DFT results

TaMoPt8 (#65) / HSE06 / enthalpy of formation: -0.36 eV atom⁻¹
Ba2Fe13O22 (#64) / AM05 (remark: doubtful: it includes the strain energy of another functional's geometry) / enthalpy of formation: -1.38 eV atom⁻¹
Co3GaAl2In (C2/m), -1.5% biaxial strain in the (001) plane / PBEsol / density of electronic states g(E) within roughly 0.2 eV on either side of the Fermi level: 0.538 states/eV per atom / spin polarization near the Fermi level: 1.82 % / largest local spin magnetic moment μ_spin: 0.300 μ_B / strain-induced change in total energy: 6.497 meV per atom / average in-plane stress (σ_xx + σ_yy)/2 (tensile > 0): -5.066 GPa
Fe (#225), +1% uniaxial strain along [111] / PBEsol+DMFT / largest long-lived d-shell local moment in the paramagnetic state: 0.608 μ_B / largest unscreened (instantaneous) d-shell local moment: 1.919 μ_B / ratio of the quasiparticle effective mass to the band mass: 1.891
Zn4Sn3SiP8 (C2), -1.2% biaxial strain in the (001) plane / HSE06 / calculated smallest direct gap: 1.916 eV / strain-induced change in total energy: 3.436 meV per atom / average in-plane stress (σ_xx + σ_yy)/2 (tensile > 0): -2.022 GPa
In3Ga4P6As (R3m) / r2SCAN / mean atomic volume: 23.0 Å^3/atom
Zn2Hg2STe3 (P3m1) / Stillinger-Weber (force field) / lowest zone-center optical phonon frequency (negative if imaginary): 31.44 1/cm
CaGe4O9 (C2), -0.5% biaxial strain in the (010) plane / PBEsol / mean atomic volume: 12.0 Å^3/atom
Sr2LaTaO6 (C2/m), -1% biaxial strain in the (001) plane / HSE06 / calculated bandgap: 5.10 eV
MnAgCuAl (F-43m), +2% biaxial strain in the (001) plane, other dimensions held / mBEEF / density of electronic states g(E) within roughly 0.2 eV on either side of the Fermi level: 0.356 states/eV per atom / average Fermi velocity: 8.006 10⁵ m/s / spin polarization near the Fermi level: -26.88 % / largest local spin magnetic moment μ_spin: 4.031 μ_B
In2AsPS6 (#47) / HSE06 / calculated bandgap: 1.93 eV
C14H12CoN2O10 (#2) / r2SCAN+rVV10 / mean atomic volume: 9.1 Å^3/atom [experiment: volume 9.77 Å³/atom (293 K, diffraction)]
TiCo5Ni4 (#123) / PET-OMat-S (machine-learned potential) / C11: 170.2 GPa / C12: 224.1 GPa / C13: 130.7 GPa / C33: 305.7 GPa / C44: 102.5 GPa
Sb7GaP2As6 (#25) / r2SCAN / density ρ: 5.161 g/cm³ / average nearest-neighbor distance: 2.574 Å / a: 3.895 Å / b lattice parameter: 7.898 Å / lattice parameter c: 14.99 Å / average of the 4 shortest interatomic distances from the Sb site: 2.829 Å
NbI5 (P-1), at 2 GPa / GLLB-SC / calculated smallest direct gap: 1.072 eV
RuGaCl6 (R-3) / WC / net spin moment: 0.11 μ_B/atom
Co4Pt5Ni (#10) / PBEsol / density of electronic states g(E) within roughly 0.2 eV on either side of the Fermi level: 1.095 states/eV per atom / spin polarization near the Fermi level: -56.76 % / largest local spin magnetic moment μ_spin: 1.839 μ_B
C10H10F4N2Pt (C2/m) / optB88-vdW (remark: doubtful: it includes the strain energy of another functional's geometry) / enthalpy of formation: -0.39 eV atom⁻¹
MgGa2Se4 (#111), on the lattice of MgIn2Se4 / HSE06 / average nearest-neighbor distance: 2.520 Å / average of the 4 shortest interatomic distances from the Ga site: 2.499 Å
CdPbSeTe (#129), at 2 GPa / r2SCAN / relative volume change: -4.068 %
Ti2Co5NiAl4 (#139), +1% uniaxial strain along [001] / HISS / calculated bandgap: 0.00 eV
Zr4RhFe (#97) / r2SCAN / enthalpy of formation: -0.28 eV atom⁻¹
BaCu2Se2 (#62) / BEEF-vdW / mean atomic volume: 22.8 Å^3/atom [experiment: volume 21.78 Å³/atom (diffraction)]
defect chalcopyrite MnGa2Se4, +1% uniaxial strain along [001] / r2SCAN / net spin moment: 0.71 μ_B/atom